Calculated properties

According to DFT (PBEsol), the (010) surface of Mg2ZnSi (space group Amm2) (11.7 Å film) has a vacuum work function of 3.96 eV.
At the optPBE-vdW level, orthorhombic Hf₄NiPtSi₆ (space group Fmm2, #42) shows a calculated energy gap of 0.00 eV.
According to B1WC, a neutral S antisite on the Se site (site 1 of 6) in trigonal In₃Ga₅Se₆S₂ (space group P3m1, #156) (cell size N_atoms = 48) has a calculated largest energy gap near the Fermi level of 1.310 eV and a calculated energy separation between the highest filled and lowest empty states of 1.310 eV.
At the hybrid DFT (HSE06) level, an Ag dopant on a Si site in hafnon (HfSiO₄) (1/6 substitution) shows a cell length a of 6.584 Å, a c-axis length of 6.033 Å, a mean dopant-site bond length (CN = 4) of 1.952 Å and a relative variation of the volume per atom of 2.154 %.
At the DFT (PBEsol) level, cotunnite HfO₂ (space group Pnma, #62) shows a volume of 9.8 Å3/atom. Measurements on HfO2 (P21/c) find a volume of 11.53 Å³/atom (diffraction).
At the DFT (PBEsol) level, a neutral Ge vacancy (next to 2 Ge and 2 Si) in SiGe (space group P-1) (32-atom cell) shows an avg. 1NN radial relaxation around the defect (+ outward, − inward) of -0.357 Å and a maximum atomic displacement in the host lattice of 0.420 Å.
According to DFT (LDA), monoclinic TiMo₂NbTe₄Se₄ (space group Pm, #6) has a N(E) within ~0.4 eV of EF of 0.656 states/eV per atom.
According to DFT (r2SCAN), monoclinic ZrTi₄NbN₆ (space group P2/m, #10) has a N(E) within ~0.4 eV of EF of 0.447 states/eV per atom.
According to rev-vdW-DF2, the (10-10) surface of ZrIrP (space group P-62m) (16.6 Å film) has a vacuum work function of 3.55 eV.
According to DFT (r2SCAN), a (10-10)-oriented film of Mg₃Y₃Zn₂Al (≈13-Å-thick layer with the outermost Y substituted by Gd, indices in the ordered crystal's lattice basis) has a magnetization M of 0.96 μ_B/atom.
According to hybrid DFT (HSE06), the (100) surface of tetragonal Pt₄Ni₅ (space group I4/mmm, #139) (7.8-Å-thick slab) (remark: doubtful: the cells may be in different spin or electronic states, so their differences needn't come from the stated change) has a N(E) within ~0.2 eV of EF of 0.280 states/eV per atom, a spin polarisation in the vicinity of the Fermi level of -18.31 % and a largest local magnetic moment (spin contribution) of 1.358 Bohr magnetons.
According to SOGGA, the (100) surface of monoclinic RuCoNi (space group C2/m, #12) (10.5-Å-thick slab) has a magnetization M of 0.56 μ_B/atom.